When beta-cesium chloride (uniaxially strained by +0.5% along [111]) is calculated with PBEsol, the mean clamped-ion dielectric constant is 2.498, the direction-averaged n(0) is 1.581 and the birefringence (ne − no) is 0.000. Measurements on unstrained CsCl (Pm-3m) find an electronic permittivity of 2.62. Measurements on unstrained CsCl (rock-salt, Fm-3m) find a refractive index of 1.534 (at 589 nm, high-temperature phase). When In2YAlN4 [Cm] is calculated with PBE (remark: doubtful), the mean clamped-ion dielectric constant is 7.135 and the direction-averaged n(0) is 2.671. When Sc4InN5 [Immm] is calculated with PBEsol (remark: doubtful), the mean clamped-ion dielectric constant is 10.27 and the direction-averaged n(0) is 3.205. When zinc blende ZnS [F-43m] (at p = 1.5 GPa) is calculated with PBE, the mean clamped-ion dielectric constant is 5.981, the direction-averaged n(0) is 2.446 and the birefringence (ne − no) is 0.000. Measurements on ZnS (cubic, F-43m) at ambient pressure find an electronic permittivity of 5.13 and a refractive index of 2.3 (at 1060 nm, 298 K). Measurements on ZnS (wurtzite, P63mc) at ambient pressure find a size of the birefringence of 0.004 (single crystal, at 1400 nm). We ran PBE on titanium orthosilicate [P-421m] and found that its mean clamped-ion dielectric constant is 5.890. When zinc-blende GaN [F-43m] (on the lattice of AlN) is calculated with PBE+D3, the mean clamped-ion dielectric constant is 5.482, the direction-averaged n(0) is 2.341 and the birefringence (ne − no) is 0.000. In the lab, unstrained GaN (zinc blende, F-43m) shows an electronic permittivity of 5.35 (single crystal, 300 K). In the lab, unstrained GaN (zincblende, F-43m) shows a refractive index of 2.5 (at 413 nm). We ran PBEsol on tetragonal PTO [P4mm] (uniaxially strained by -0.75% along [001]) and found that its mean clamped-ion dielectric constant is 6.251, its direction-averaged n(0) is 2.500 and its birefringence (ne − no) is -0.066. Experimentally, unstrained PbTiO3 (P4mm) has an electronic permittivity of 7 (300 K). Experimentally, unstrained PbTiO3 (tetragonal, P4mm) has a refractive index of 2.75 (at 589 nm). When wurtzite zinc(II) selenide [P63mc] is calculated with PBEsol (remark: doubtful), the mean clamped-ion dielectric constant is 7.332. Experiment gives ZnSe (F-43m) an electronic permittivity of 5.9. We ran r2SCAN on Ga2AlN3 [P63mc] and found that its mean clamped-ion dielectric constant is 5.066, its direction-averaged n(0) is 2.251 and its birefringence (ne − no) is 0.031. When Zn2PI [P3m1] is calculated with PBE+D3(BJ) (remark: doubtful), the mean clamped-ion dielectric constant is 7.375 and the direction-averaged n(0) is 2.716. We ran PBEsol on Hf2ZrTiS8 [P-42m] (remark: doubtful) and found that its mean clamped-ion dielectric constant is 17.36 and its direction-averaged n(0) is 4.167. When Sc8InGaAl2N12 [P-1] (-4.5% biaxial strain in the (001) plane) is calculated with PBE (remark: doubtful), the mean clamped-ion dielectric constant is 9.755 and the direction-averaged n(0) is 3.123. When HfZrS4 [P4/nbm] is calculated with PBEsol (remark: doubtful), the mean clamped-ion dielectric constant is 13.63 and the direction-averaged n(0) is 3.692. We ran PBEsol on CsGeI3 [R3m] (-1% biaxial strain in the (11-20) plane) (remark: doubtful) and found that its mean clamped-ion dielectric constant is 8.395 and its direction-averaged n(0) is 2.897. When K2VAsO6 [Fm-3m] (at 9 GPa) is calculated with PBE (remark: doubtful), the mean clamped-ion dielectric constant is 8.255 and the direction-averaged n(0) is 2.873. When PbCd2SeTe2 [Cm] is calculated with r2SCAN (remark: doubtful), the mean clamped-ion dielectric constant is 8.023 and the direction-averaged n(0) is 2.833. When PbSiC2 [P3m1] (-1% (10-10) biaxial strain) is calculated with PBE (remark: doubtful), the mean clamped-ion dielectric constant is 10.66. When MgSnN2 [P-4m2] is calculated with PBE (remark: doubtful), the mean clamped-ion dielectric constant is 7.118 and the direction-averaged n(0) is 2.668. We ran PBE+D3(BJ) on LaOCl [P4/nmm] and found that its mean clamped-ion dielectric constant is 4.379, its direction-averaged n(0) is 2.092 and its birefringence (ne − no) is -0.052. When BeZnO2 [P3m1] (uniaxially strained by -1.5% along [1-100]) is calculated with PBEsol, the mean clamped-ion dielectric constant is 3.931. We ran PBE on GaAlP2 [R3m] (-3% (0001) biaxial strain) (remark: doubtful) and found that its mean clamped-ion dielectric constant is 11.93 and its direction-averaged n(0) is 3.454. We ran PBE+D3(BJ) on MoSeTe [P-6m2] (+1% (0001) biaxial strain) (remark: doubtful) and found that its mean clamped-ion dielectric constant is 17.05 and its direction-averaged n(0) is 4.129. We ran PBE on aluminium tantalate [P-4m2] and found that its mean clamped-ion dielectric constant is 5.381. When WTeO6 [P4/mmm] is calculated with PBEsol (remark: doubtful), the mean clamped-ion dielectric constant is 5.590 and the direction-averaged n(0) is 2.364. When Cs3Sb2I9 [P-3m1] is calculated with PBE, the mean clamped-ion dielectric constant is 5.140 and the direction-averaged n(0) is 2.267. We ran PBE+D3(BJ)-ATM on hafnium titanate [I41/amd] and found that its mean clamped-ion dielectric constant is 4.977, its direction-averaged n(0) is 2.231 and its birefringence (ne − no) is 0.190. Measurements on HfTiO4 (orthorhombic, Pbcn) find a refractive index of 2.08 (film, at 550 nm, as deposited, XPS Hf:Ti 0.48:0.52). We ran PBE+D3 on beta-silicon carbide and found that its mean clamped-ion dielectric constant is 6.983, its direction-averaged n(0) is 2.643 and its birefringence (ne − no) is 0.000. In experiments on SiC (F-43m), the electronic permittivity is 6.38 (3C, infrared transmission) and the refractive index is 2.65 (cubic, at 589 nm). In experiments on SiC (6-layer polytype, P63mc), the size of the birefringence is 0.043 (at 589 nm, Thibault's sodium-light value). When Li2TaNbO6 [R3] (at p = 8 GPa) is calculated with LDA, the mean clamped-ion dielectric constant is 5.432, the direction-averaged n(0) is 2.331 and the birefringence (ne − no) is 0.012. We ran PBE on CuAu-ordered Ga2PAs [P-4m2] (+1% (100) biaxial strain) (remark: doubtful) and found that its mean clamped-ion dielectric constant is 13.59. When wurtzite AlSb [P63mc] is calculated with LDA (remark: doubtful), the mean clamped-ion dielectric constant is 11.57. Experimentally, AlSb (zincblende, F-43m) has an electronic permittivity of 10.24 (from refractive index). We ran r2SCAN on In2AlP2As [P3m1] (remark: doubtful) and found that its mean clamped-ion dielectric constant is 9.306 and its direction-averaged n(0) is 3.050. We ran PBE on SnWO5 [Pm] (remark: doubtful) and found that its mean clamped-ion dielectric constant is 5.804.